Calculated properties

Task: estimate the PET-OMat-S (machine-learned potential) result for HgAl2 (space group Fm-3m).
Answer: mean atomic volume 20.9 Å3/atom

Task: estimate the r2SCAN+rVV10 result for InGeSbS (space group P3m1).
Answer: mean atomic volume 28.2 Å3/atom

Q: What does PBEsol give for RbLiMgO2 (space group C2/m)?
A: The mean atomic volume is 13.8 Å3/atom.

Task: estimate the HSE06 result for Sn3SiGe4 (space group Pm).
Answer: mean atomic volume 26.8 Å3/atom

Task: estimate the PET-OMAD-S (machine-learned potential) result for HfPt2Cu (space group I4/mmm).
Answer: mean atomic volume 15.2 Å3/atom

Q: What does PET-OMAD-S (machine-learned potential) give for YCuSe2 (space group P3m1)?
A: The mean atomic volume is 22.2 Å3/atom.

Task: estimate the optB88-vdW result for TiNBr (space group R-3m) (-2% uniaxial strain along [11-20]).
Answer: mean atomic volume 16.3 Å3/atom
Measurements on unstrained TiNBr (Pmmn) find a volume of 18.26 Å³/atom (diffraction).

Task: estimate the r2SCAN+rVV10 result for Ge2BiNbO6 (space group R3).
Answer: mean atomic volume 15.8 Å3/atom

Task: estimate the r2SCAN result for In4AlSb4As (space group Imm2).
Answer: mean atomic volume 32.5 Å3/atom

Task: estimate the HSE06 result for OsPt2 (space group P-3m1).
Answer: mean atomic volume 14.6 Å3/atom

Q: What does HSE06 give for TlBr2I (space group P6_3/mmc)?
A: The mean atomic volume is 51.4 Å3/atom.

Task: estimate the PET-OMat-S (machine-learned potential) result for SrAl2Te4 (space group Cccm).
Answer: mean atomic volume 34.5 Å3/atom